Computed values

Calculations on Ba3GeO2S3 (Cmm2, orthorhombic) with HSE (remark: doubtful) yield a hole mass (harmonic mean over directions) of 0.699 m_e.

Calculations on Ag2O4Rb2Th (C2/m, monoclinic) (using the Rb2Na2ThO4 cell parameters) with r²SCAN yield a lowest optical phonon at the zone centre (negative if imaginary) of 51.15 cm⁻¹, a mean electronic relative permittivity of 4.050 and a long-wavelength refractive index (mean over directions) of 2.013.

With r²SCAN, we obtain for AlB2-type Si2Y (strained +3.6% in shear between [0001] and [1-100]) (remark: without LO-TO splitting) a highest zone-center phonon frequency of 406 cm⁻¹.

With PET-OMAD-S+D3(BJ) (machine-learned potential), we obtain for CdMg2Se2Te (Cmc2_1, orthorhombic) a lowest optical phonon at the zone centre (negative if imaginary) of 31.49 cm⁻¹, a mean lattice thermal conductivity at 300 K of 2.431 W/(m K) and a mean lattice thermal conductivity at 300 K with a single isotope of each element of 2.469 W/(m K).

With TM, we obtain for Cu2K2S4Th (C2/m, monoclinic) (+1% equibiaxial strain in (100)) a calculated band gap of 1.2 eV. In experiments on unstrained Cu2K2S4Th (C2/m), the optical gap is 2.17 eV (at an unstated temperature, by optical spectroscopy).

With GGA-PBEsol, we obtain for ordered In0.5Al0.25Ga0.25P0.5Sb0.5 (Cm, monoclinic) (-0.8% equibiaxial strain in (010)) an energy relative to the unstrained cell of 1.294 meV/atom and a mean in-plane stress, positive in tension of -0.970 GPa.

With HSE, we obtain for Bi2CaZr (R-3m, rhombohedral) (uniaxial [1-100] strain of +2.4%) a volume of 30 Å³ per atom.

With HSE06+D3, we obtain for HfPtS4 (P-3m1, trigonal) (-2% equibiaxial strain in (0001)) a lowest optical phonon at the zone centre (negative if imaginary) of 21.96 cm⁻¹.

Calculations on GeKSb (P6_3mc, hexagonal) with PET-OMAD-S (machine-learned potential) yield an elastic constant C44 of 15.87 GPa, a Poisson's ratio (Hill average) of 0.257, a longitudinal speed of sound in a polycrystal of 3.393 km/s, a transverse speed of sound in a polycrystal of 1.939 km/s and an elastic Debye temperature of 203.6 K.

With GGA-PBEsol, we obtain for ordered NbNiGe0.5Si0.5 (P4mm, tetragonal) (remark: without LO-TO splitting) a highest zone-center phonon frequency of 404 cm⁻¹.

With HSE, we obtain for RhCu (Pm-3m) a density of states within about 0.2 eV of the Fermi level of 0.460 states/eV per atom, a spin polarisation near the Fermi level of -68.01 %, a shear modulus (Hill average) of 67.31 GPa, a Young's modulus (Hill average) of 181.0 GPa, an elastic constant C11 of 219.3 GPa and an elastic constant C12 of 181.4 GPa.

With GGA-PBEsol, we obtain for InN6Sc5 (Pmmm, orthorhombic) a volume of 11 Å³ per atom.

With PBEsol+DMFT, we obtain for AsCuPd (F-43m, cubic) a calculated band gap of 0.0 eV.

Calculations on gahnite (Al2O4Zn) (-2% equibiaxial strain in (110)) with GGA-PBEsol yield a volume of 9 Å³ per atom. In the lab, unstrained Al2O4Zn (Fd-3m) shows a volume of 9.44 Å³/atom (diffraction).

Calculations on AgScSe2 (R-3m, rhombohedral) with GGA-PBEsol yield a formation energy of -1.0 eV per atom.

With rev-vdW-DF2, we obtain for rhombohedral graphite (C) (R-3m, rhombohedral) (1 GPa) a calculated band gap of 0.0 eV. When C (diamond II, Fd-3m) at ambient pressure is measured, the band gap is 5.47 eV.

With HSE, we obtain for Gd2Ni2Sn (Immm, orthorhombic) a net magnetic moment of 2.9 μB per atom.

Calculations on ordered ZnSn0.5Ge0.5N2 (I-4, tetragonal) with GGA-PBEsol yield a mean electron effective mass of 0.09 electron masses.

With PET-MAD-S 1.6 (machine-learned potential), we obtain for I5In2Rb3 (C2/m, monoclinic) a volume of 47 Å³ per atom.

Calculations on CeCuGe (P6_3/mmc, hexagonal) with r²SCAN yield a net magnetic moment of 0.3 μB per atom. In the lab, it shows a saturation moment per atom of 0.4 μB (powder, 4.2 K, magnetization to 35 T extrapolated to zero field).

With LDA, we obtain for Hf3S5Te (P31m, trigonal) a volume of 23 Å³ per atom.

Calculations on ordered Mo0.75W0.25Se3 (R-3, rhombohedral) with r²SCAN yield a highest zone-centre vibration of the computed cell of 265.6 cm⁻¹ and an energy of mixing from WSe3 and MoSe3 in the Im-3 structure of 0.795 meV/atom.

With DSH, we obtain for BaO3Zr (I4/mcm, tetragonal) ((001) biaxial strain, ε_∥ = +3%, ε_⊥ = 0) a calculated band gap of 5.7 eV. When unstrained BaO3Zr (cubic perovskite, Pm-3m) is measured, the band gap is 4.8 eV (powder, UV-visible spectroscopy).

With r²SCAN, we obtain for BaZnSbH (P3m1) a mean electron effective mass of 0.17 electron masses.

With GGA-PBEsol, we obtain for CdYZnZr (I4/mmm, tetragonal) a density of states within about 0.2 eV of the Fermi level of 0.946 states/eV per atom.

Calculations on InNaO4Sn (I-4, tetragonal) with TASK (remark: doubtful) yield a hole mass (harmonic mean over directions) of 2.900 m_e.

Calculations on AgBS2 (I-42d) with r²SCAN+D4 yield a mean electronic relative permittivity of 7.076, a long-wavelength refractive index (mean over directions) of 2.660 and a birefringence (extraordinary less ordinary index) of -0.127.

With r²SCAN, we obtain for C4Nb2TaTi (P3m1, trigonal) a volume of 13 Å³ per atom.

With MACE-MPA-0 (machine-learned potential), we obtain for AlGaO6Zn3 (R3m, rhombohedral) an elastic constant C44 of 54.22 GPa, a Poisson's ratio (Hill average) of 0.358, a longitudinal speed of sound in a polycrystal of 6.593 km/s, a transverse speed of sound in a polycrystal of 3.104 km/s and an elastic Debye temperature of 463.6 K.

Calculations on ordered In0.8Al0.2P0.8As0.2 (Imm2, orthorhombic) (+3% equibiaxial strain in (010)) with HSE yield a lattice constant a of 4.256 Å, a lattice constant b of 4.070 Å, a lattice constant c of 30.18 Å, a density of 4.351 g/cm³, a mean distance to the nearest neighbour of 2.545 Å and a shortest distance from Al to its first shell of neighbours of 2.480 Å.

With optB88-vdW, we obtain for CaHfN2 (P4/nmm) a formation energy of -1.8 eV per atom.

Calculations on epsilon-InSe ([11-20] axis strained by +1.5%, remaining dimensions unchanged) with MACE-MPA-0+D3(BJ) (machine-learned potential) (remark: without LO-TO splitting) yield a highest zone-center phonon frequency of 219 cm⁻¹. Experimentally, unstrained InSe (P-6m2) has a highest zone-centre phonon of 226 cm⁻¹ (Raman scattering).